DFT results

We ran GW (G0W0@r2SCAN) on ditellurium pentoxide (P2_1) and found that its calculated E_g (direct) is 4.03 eV, its quasiparticle renormalization factor Z at the VBM is 0.77, its quasiparticle renormalization factor Z at the CBM is 0.80, its calculated E_g (with SOC) is 3.81 eV and its calculated SOC-corrected minimum direct gap is 4.03 eV.
When C14H8S2 (P2_1/c) is calculated with DFT-HSE06, the calculated E_g (direct) is 3.37 eV and the calculated E_g (with SOC) is 3.37 eV. Experiment gives it an optical gap of 3.25 eV (powder, absorption edge in diffuse reflectance).
We ran DFT-HSE06 on Cs3 Np2 Se6 Tl1 (C2/m) and found that its calculated E_g (direct) is 1.48 eV.
When monoclinic Rb2KInF6 is calculated with DFT-r2SCAN, the calculated E_g (direct) is 6.49 eV.